Simulation summary

1. SnBr4 [C2/c], at 8 GPa: PBEsol+D3 cell volume per atom 24.6 Å^3/atom [measured: SnBr4 (P21/c) at ambient pressure: volume 38.96 Å³/atom (diffraction)]